We ran r2SCAN+D3(BJ)-ATM on orthorhombic C$_{4}$H$_{10}$N$_{2}$O$_{4}$ in Pccn, orthorhombic (+2% (010) biaxial strain, out-of-plane dimension fixed) (remark: doubtful: the cell isn't fully relaxed) and found that its mean electron mass is 2.75 electron masses.
We ran DFT (LDA) on rhombohedral Al$_{4}$PtCo$_{2}$Ir in R-3m, rhombohedral and found that its volume is 12.4 Å³ per atom.
When triclinic C$_{6}$H$_{6}$Ga$_{2}$F$_{2}$O$_{4}$ in P-1, triclinic is calculated with r2SCAN+D4, the energy of formation is -0.85 eV per atom.
When trigonal Hg$_{2}$MgSSe$_{2}$ in P3m1, trigonal (in the unit cell of MgCd$_{2}$SSe$_{2}$) is calculated with DFT-PBEsol, the computed band gap is 0.00 eV.
We ran B3LYP on triclinic AlBrF in P-1, triclinic and found that its computed smallest direct gap is 4.773 eV.
When α-CF$_{4}$ (at a pressure of 1.5 GPa) is calculated with rVV10 (remark: doubtful: two programs disagree under rVV10), the volume is 11.2 Å³ per atom. Measurements on CF4 (C2/c) at ambient pressure find a volume of 13.32 Å³/atom (diffraction).
When Rb2CaMgBi2 in P-4m2 is calculated with DFT (LDA), the hole mass (harmonic mean over directions) is 0.680 m_e.
We ran PET-OMat-S (machine-learned potential) on CaLaPt2Ni6B2 in P6/mmm and found that its lowest optical phonon at the zone centre (negative if imaginary) is 62.69 cm⁻¹.
When monoclinic Ga$_{3}$TeSe$_{2}$ in C2/m, monoclinic is calculated with HSE06+D3, the computed band gap is 1.99 eV.
When cubic TlCuPtSc in F-43m, cubic is calculated with DFT-PBEsol, the computed band gap is 0.00 eV.
We ran MACE-MPA-0 (machine-learned potential) on tetragonal Pd$_{6}$CuCr in P4/mmm, tetragonal (remark: not the ground state) and found that its lowest optical phonon at the zone centre (negative if imaginary) is 68.25 cm⁻¹.
When tetragonal Ir$_{4}$Mg$_{2}$SrSi$_{4}$ in I-42m, tetragonal (uniaxial strain ε = -2% along [100]) is calculated with DFT-PBEsol, the density of states within about 0.4 eV of the Fermi level is 0.384 states/eV per atom, the energy relative to the unstrained cell is 3.916 meV/atom and the uniaxial stress, positive in tension is -3.522 GPa.
When tetragonal PtRh$_{4}$Ti$_{5}$ in P4/mmm, tetragonal is calculated with r2SCAN+rVV10, the density of states within about 0.2 eV of the Fermi level is 1.066 states/eV per atom.
When orthorhombic SnPbMg$_{2}$Se$_{4}$ in Pmm2, orthorhombic is calculated with GAM, the mean electron mass is 0.23 electron masses.
When tetragonal GaInCu$_{2}$Se$_{4}$ in I-4, tetragonal is calculated with DFT-PBEsol, the energy of formation is -0.33 eV per atom.
We ran WC on tetragonal W$_{5}$Ta$_{4}$Ti in P4/mmm, tetragonal (remark: doubtful: it includes the strain energy of another functional's geometry) and found that its energy of formation is -0.06 eV per atom.